First-principles data

Within r2SCAN+D3(BJ), C6H8N2O2 [P21/c] (+2% biaxial strain in the (010) plane) is found to have a mean atomic volume of 8.7 A^3/atom. As measured, unstrained C6H8N2O2 (P21/c) has a volume of 9.13 Å³/atom (100 K, diffraction).